Simulation summary

## Ni8GeSi3 (Pm), -3.6% uniaxial strain along [001], other dimensions held
r²SCAN results
calculated band gap: 0.00 eV

## Ga4Te3S (P3m1), -2% biaxial strain in the (0001) plane
GW (G0W0@PBE) results
calculated band gap: 0.98 eV

## rock salt MnTe
LAK results
remark: not the ground state
density of states within about 0.2 eV of the Fermi level: 0.092 states/eV per atom
spin polarisation near the Fermi level: 97.96 %
largest spin moment on one atom: 4.515 μB
expt.: MnTe (P63/mmc): ordered moment = 4.35 μB (single crystal, for Mn, single-crystal neutron diffraction at 90 K)

## K2NiAlF7 (Imma)
PBE+U results
lattice constant a: 7.489 Å
lattice constant b: 10.40 Å
lattice constant c: 7.894 Å

## BaCoF4 (Cmc21), -0.5% biaxial strain in the (001) plane
PBEsol results
volume: 14.5 Å³ per atom
expt.: unstrained BaCoF4 (Cmc21): volume = 15.02 Å³/atom (diffraction)

## PtCu (P4mm), -3% uniaxial strain along [100]
LDA results
remark: doubtful
energy relative to the unstrained cell: 7.912 meV/atom

## LuNiFeO4 (R3m), -3% biaxial strain in the (0001) plane, other dimensions held
PBE results
density of states within about 0.2 eV of the Fermi level: 0.567 states/eV per atom
spin polarisation near the Fermi level: -76.28 %
largest spin moment on one atom: 2.569 μB
energy relative to the unstrained cell: 24.43 meV/atom
mean in-plane stress, positive in tension: -11.88 GPa

## FeAsCl (Pmn21), at 7.5 GPa
PBE results
volume: 15.5 Å³ per atom

## PbSnTe2 (R-3m)
PBE results
remark: without LO-TO splitting
top optical phonon: 107 cm⁻¹
expt.: Pb0.5Sn0.5Te (alloy, cubic rocksalt, Fm-3m): highest zone-centre phonon = 29.04 cm⁻¹ (5 K, inelastic neutron scattering)

## Ni3Sb (P63/mmc)
r²SCAN results
density of states within about 0.2 eV of the Fermi level: 0.744 states/eV per atom

## Ga, two-dimensional crystal
PBEsol results
remark: doubtful
density of states within about 0.4 eV of the Fermi level: 0.375 states/eV per atom

## Fe7Ni (P-6m2), -3% uniaxial strain along [0001]
PET-OMat-S (machine-learned potential) results
volume: 10.2 Å³ per atom

## B2NP (P3m1)
GW (G0W0@PBE) results
calculated smallest direct gap: 1.890 eV

## K2CdF2Br2 (P4/mmm), on the lattice of K2CdF2I2
r²SCAN+rVV10 results
hole mass (harmonic mean over directions): 1.342 m_e

## In2CrO6 (P-31m), +1.5% uniaxial strain along [0001]
MACE-MPA-0+D3(BJ) (machine-learned potential) results
lowest optical phonon at the zone centre (negative if imaginary): 51.40 cm⁻¹

## MnSnNAs (P3m1), on the lattice of MnSnNSb
RPBE results
net moment: 0.72 μB per atom

## Mn2SeTe (R3m)
MACE-MPA-0 (machine-learned potential) results
remark: not the ground state
bulk modulus: 38 GPa

## Na5FBr4 (I4/mmm)
PBEsol results
energy of formation: -1.76 eV per atom

## Hf2Sn2SeS7 (P1), +1% biaxial strain in the (001) plane
PET-MAD-S 1.6 (machine-learned potential) results
volume: 21.1 Å³ per atom

## alpha-SnSe (Pnma)
r²SCAN+rVV10 results
calculated band gap: 0.86 eV
expt.: band gap = 0.9 eV (orthorhombic GeS type)

## SnSi (P21)
LDA results
density of states within about 0.4 eV of the Fermi level: 0.173 states/eV per atom

## Ga3AlP4 (P-4m2)
PET-OMAD-S+D3(BJ) (machine-learned potential) results
shear modulus (Hill average): 44.28 GPa
Young's modulus (Hill average): 113.2 GPa
elastic constant C11: 154.2 GPa
elastic constant C12: 35.43 GPa
elastic constant C13: 65.45 GPa
elastic constant C33: 124.2 GPa

## InAlO3 (R32), +2.25% uniaxial strain along [0001]
LDA results
volume: 10.4 Å³ per atom

## Ba2LaTi3O9 (P-3m1)
revPBE results
calculated band gap: 0.00 eV